Calculated properties

Stillinger-Weber (force field) run on zinc-blende CdTe (F-43m) finished: volume per atom = 34.4 Å^3/atom; vs expt.: volume 34.01 Å³/atom (diffraction)
PBE run on Al₂TaSc (Pmn2₁, #31) finished: volume per atom = 18.7 Å^3/atom
HSE06 run on alpha-cristobalite silica(001), 5.3 Å film finished: calculated bandgap energy = 4.97 eV; vs expt.: bulk SiO2 (phase not stated): band gap 9.0 eV (indirect)
LDA run on C16 CuAl₂, substitutional Li on the Cu site (LiCu), 1 in 8 finished: energy of substitution = 0.57 eV
PET-MAD-S 1.6 (machine-learned potential) run on ordered InP₀.₄As₀.₆(112̄0) (R3m, #160), 4.2 Å film finished: specific surface energy = 0.52 J m-2
PBE run on silicon carbide (SiC) (Imm2, #44), neutral vacant C site (VC) (site 2 of 3), 30-atom cell (remark: doubtful: the result may have an error that comes from the set-up or the analysis) finished: average outward relaxation of the first-neighbor shell around the defect = 0.313 angstrom
PBEsol run on B2 YIn (Pm-3m) finished: density of states within about 0.4 eV of the Fermi energy = 0.582 states/eV per atom, arithmetic mean of the Voigt and Reuss shear moduli = 23.55 GPa, E_Hill = 62.91 GPa, elastic stiffness constant C11 = 72.52 GPa, elastic stiffness constant C12 = 59.48 GPa, elastic stiffness constant C44 = 51.34 GPa
PBEsol run on B₂NP (P3m1, #156), neutral vacant N site (VN), 36-atom cell finished: average outward relaxation of the first-neighbor shell around the defect = -0.386 angstrom, maximum host-atom displacement = 1.732 angstrom